DFT results

| Crystal | Symmetry | Case | Functional | Remark | Result | lab value |
|---|---|---|---|---|---|---|
| MgCd2ZnS4 | Pmm2 | - | HSE06 hybrid DFT | - | calculated Eg (direct) 2.830 eV | - |
| tetragonal LaScSe2 | #123 | - | PET-OMat-S (machine-learned potential) | - | wavenumber of the lowest-lying optical phonon at the Brillouin zone centre (negative if imaginary) 49.94 cm-1 | - |
| monoclinic CsHBrI | #6 | - | PET-MAD-S 1.6 (machine-learned potential) | without LO-TO splitting | highest optical phonon frequency at Γ 1155 cm-1 | - |
| monoclinic PdSeO3 | #11 | -0.8% biaxial strain in the (001) plane | rVV10 | - | wavenumber of the lowest-lying optical phonon at the Brillouin zone centre (negative if imaginary) 97.05 cm-1 | - |
| cubic HfTi3CN3 | #221 | - | r2SCAN-L | - | mean density of states in a window of roughly ±0.2 eV centred on EF 0.368 states/eV per atom | - |
| orthorhombic Ti3GaB4 | #47 | - | GGA-PBEsol | - | resistivity ρ at 300 K 23.5 uOhm cm | - |
| Au2AgGa | P4/mmm | on the lattice of Pd2AgGa | DFT-LDA | - | mean density of states in a window of roughly ±0.2 eV centred on EF 0.254 states/eV per atom; Fermi velocity averaged over the Fermi surface 10.69 10⁵ m/s | - |
| trigonal CaCu2Te2 | #164 | - | SevenNet-l3i5 (machine-learned potential) | without LO-TO splitting | highest optical phonon frequency at Γ 174 cm-1 | - |
| tetragonal LiCu2P2 | #139 | - | PET-OMat-S (machine-learned potential) | - | volume 14.4 Å³ per atom | volume = 14.43 Å³/atom (diffraction) |
| Si7Ge | P-43m | - | TPSS | doubtful: it includes the strain energy of another functional's geometry | formation energy from the elements 0.01 eV per atom | - |
| orthorhombic Ta5Pt | #65 | - | rev-vdW-DF2 | - | mean density of states in a window of roughly ±0.4 eV centred on EF 0.827 states/eV per atom | - |
| tetragonal MgPbC4N4S4 | #82 | - | GW (G₀W₀@HSE06) | - | calculated electronic band gap 3.99 eV | - |
| Be4ZnSe5 | I-4m2 | - | SevenNet-l3i5 (machine-learned potential) | - | wavenumber of the lowest-lying optical phonon at the Brillouin zone centre (negative if imaginary) 67.29 cm-1 | - |
| rhombohedral Rb2AuH | #166 | - | PET-MAD-S 1.6 (machine-learned potential) | - | volume 33.5 Å³ per atom | - |
| rhombohedral graphite (C) | R-3m | - | optB88-vdW | without LO-TO splitting | highest optical phonon frequency at Γ 1554 cm-1 | C (diamond, Fd-3m): highest zone-centre phonon = 1332 cm⁻¹ (single crystal, Raman) |
| trigonal Pt2CdGa2 | #164 | - | WC | - | volume 17.7 Å³ per atom | - |
| monoclinic Rh2CuAl5 | #6 | - | optB88-vdW | doubtful: it includes the strain energy of another functional's geometry | formation energy from the elements -0.55 eV per atom | - |
| tetragonal TaTiNbAu | #99 | - | GGA-PBEsol | - | wavenumber of the lowest-lying optical phonon at the Brillouin zone centre (negative if imaginary) 100.3 cm-1 | - |
| tetragonal ZrRhAu2 | #123 | - | HSE06 hybrid DFT | - | calculated electronic band gap 0.00 eV | - |
| orthorhombic NbRuRhPt | #47 | on the lattice of MoRuRhPt | HSE06 hybrid DFT | - | mean density of states in a window of roughly ±0.2 eV centred on EF 0.310 states/eV per atom; Fermi velocity averaged over the Fermi surface 7.291 10⁵ m/s | - |
| tetragonal Ti4AuZn | #123 | - | GGA-PBEsol | - | ρ0λ within the basal plane 14.35 10⁻¹⁶ Ω m²; ρλ along the c-axis 18.20 10⁻¹⁶ Ω m²; Poisson's ratio (Voigt–Reuss–Hill average) 0.308; longitudinal wave velocity of the polycrystalline aggregate 5.263 km/s; polycrystalline shear wave velocity 2.774 km/s; elastic Debye temperature θD 365.6 K | - |
| tetragonal AuCu | #141 | - | HSE06 hybrid DFT | - | wavenumber of the lowest-lying optical phonon at the Brillouin zone centre (negative if imaginary) 98.31 cm-1 | - |
| rhombohedral HfV2C2 | #166 | - | r2SCAN meta-GGA | - | wavenumber of the lowest-lying optical phonon at the Brillouin zone centre (negative if imaginary) 142.2 cm-1 | - |
| trigonal KBiS2 | #164 | - | SCAN | - | calculated electronic band gap 1.44 eV | KBiS2 (R-3m): band gap = 1.55 eV (powder, diffuse reflectance) |